Calculations on orthorhombic MgZn3Se3Te (space group Amm2, no. 38) ((001) in-plane biaxial strain of +1.5%) with DD-r2SCANH yield a computed band gap of 2.66 eV. With r²SCAN, we obtain for C40 NbSi2 (space group P6222) a lowest optical phonon at the zone centre (negative if imaginary) of 147.6 cm⁻¹. Calculations on quaternary Heusler MnCoNiSn (space group F-43m) (+1% biaxial strain in the (001) plane, other dimensions held) with LDA yield a density of states within about 0.2 eV of the Fermi level of 0.938 states/eV per atom, a mean Fermi velocity of 3.069 10⁵ m/s, a spin polarisation near the Fermi level of -42.91 % and a largest spin moment on one atom of 3.332 μB. With PET-OMAD-S (machine-learned potential), we obtain for rhombohedral In4NAs2Bi (space group R3m, no. 160) (remark: without LO-TO splitting) a highest zone-center phonon of 493 cm-1. With OFR2, we obtain for cubic cadmium lanthanum oxide CdLa3O (space group Pm-3m, no. 221) (uniaxially strained by +2% along [110]) a volume of 25.7 Å³/atom. Calculations on RbNa5P2 (space group P3m1) with PET-OMat-S (machine-learned potential) yield a volume of 27.8 Å³/atom. Calculations on tetragonal barium magnesium telluride Ba4MgTe5 (space group I4/mmm, no. 139) with HSE06 yield a volume of 40.8 Å³/atom. Calculations on cubic Ca2Si (dicalcium silicide) (space group Fm-3m, no. 225) with PBEsol (remark: without LO-TO splitting) yield a highest zone-center phonon of 222 cm-1. With HSE06, we obtain for orthorhombic SnHf2SiO8 (space group Immm, no. 71) a computed band gap of 3.84 eV. With PBEsol on HSE06 bands + spin-orbit coupling, we obtain for zinc-blende CdS (space group F-43m) (-1% uniaxial strain along [001]) an electron mobility at 300 K (mean over directions) of 413.8 cm²/(V s), an electron mobility at 300 K (along the stress) of 411.2 cm²/(V s), an electron mobility at 300 K (across the stress, on average) of 415.1 cm²/(V s), a hole mobility at 300 K (mean over directions) of 31.42 cm²/(V s), a hole mobility at 300 K (along the stress) of 33.91 cm²/(V s) and a hole mobility at 300 K (across the stress, on average) of 30.18 cm²/(V s). In the lab, unstrained CdS (P63mc) shows a hole mobility of 0.005 m²/(V s) (300 K, pure). In the lab, unstrained CdS (sphalerite, F-43m) shows an electron mobility of 20 cm²/(V s). With SOGGA, we obtain for YNbO4 (space group P2/c) a volume of 11.9 Å³/atom. Measurements on YNbO4 (C2/c) find a volume of 12.22 Å³/atom (diffraction). Calculations on monoclinic scandium indium gallium nitride ScIn2GaN4 (space group C2/m, no. 12) with PBEsol (remark: doubtful) yield a static dielectric constant of 64.9. Calculations on trigonal MgCuInSn intermetallic (space group P3m1, no. 156) with HSE06 (remark: doubtful) yield a mean Fermi velocity of 10.44 10⁵ m/s. Calculations on orthorhombic lithium calcium nitride LiCaN (space group Pnma, no. 62) with PBEsol (remark: without LO-TO splitting) yield a highest zone-center phonon of 626 cm-1. Calculations on beta-tungsten monoboride (uniaxial ε_[010] = +2.4%, ε⊥ = 0) with PBEsol yield a lowest optical phonon at the zone centre (negative if imaginary) of 139.5 cm⁻¹. Calculations on cubic V (vanadium metal) (space group Im-3m, no. 229) (uniaxially strained by +0.75% along [111]) with AM05 (remark: doubtful: the average over energy may be far from the value at the Fermi level itself, and can even change the other way) yield a density of states within about 0.2 eV of the Fermi level of 1.741 states/eV per atom. Calculations on hexagonal Na2LiBi intermetallic (space group P63/mmc, no. 194) with HSE06 yield a volume of 27.2 Å³/atom. With AM05, we obtain for Ta3AlC2 (space group P63/mmc) (+1.5% uniaxial strain along [1-100]) a computed band gap of 0.00 eV. Calculations on tetragonal LaScIn intermetallic (space group P4/nmm, no. 129) with AM05 (remark: doubtful: it includes the strain energy of another functional's geometry) yield a formation energy of -0.32 eV/atom. With HSE06, we obtain for wolframite-type magnesium tungsten oxide ((001) in-plane biaxial strain of -1%) a longest distance from O to its first shell of neighbours of 2.119 Å and a strain normal to the (001) plane of 0.676 %. Calculations on fct iron platinum with PET-OMat-S (machine-learned potential) yield a lowest optical phonon at the zone centre (negative if imaginary) of 155.0 cm⁻¹. With SevenNet-l3i5 (machine-learned potential), we obtain for tetragonal YCuGa5 intermetallic (space group P4/mmm, no. 123) (remark: without LO-TO splitting) a highest zone-center phonon of 190 cm-1. Calculations on monoclinic AlB3N4 (space group Pm, no. 6) (uniaxially strained by -1.5% along [001]) with LDA yield a computed band gap of 2.75 eV. Calculations on monoclinic Ga2Al2As3Sb (space group C2, no. 5) (biaxially strained by -3% in the (001) plane, cell otherwise fixed) with HSE06 yield a computed band gap of 1.54 eV. With PBEsol, we obtain for tetragonal ScLaRu2Sn2 intermetallic (space group P4mm, no. 99) a formation energy of -0.52 eV/atom. Calculations on CuAl7 (space group C2/m) with PBEsol yield a density of states within about 0.2 eV of the Fermi level of 0.377 states/eV per atom. Calculations on rhombohedral Nb2W5 intermetallic (space group R-3m, no. 166) ((0001) in-plane biaxial strain of +1%) with HSE06 (remark: doubtful: differences from other cells or methods may come from unequal k-meshes, smearings or other settings) yield a lowest optical phonon at the zone centre (negative if imaginary) of 146.3 cm⁻¹. With OFR2, we obtain for triclinic beryllium zinc cadmium selenide Be4ZnCd3Se8 (space group P1, no. 1) an electron effective mass of 0.18 m_e. With PET-MAD-S 1.6 (machine-learned potential), we obtain for hexagonal hafnium niobium nitride HfNbN2 (space group P63/mmc, no. 194) a formation energy of -1.63 eV/atom. Calculations on orthorhombic Y2ZrIn2 intermetallic (space group Immm, no. 71) with PBEsol (remark: without LO-TO splitting) yield a highest zone-center phonon of 187 cm-1. Calculations on monoclinic Zn6Te5S (space group Cm, no. 8) ((001) in-plane biaxial strain of +1%) with HSE06+D3(BJ) yield a volume of 25.8 Å³/atom. With GFN1-xTB (tight binding), we obtain for SiC (space group Imm2) (+3% biaxial strain in the (001) plane) a computed band gap of 0.96 eV. When unstrained SiC (2H) is measured, the band gap is 3.33 eV (low temperature).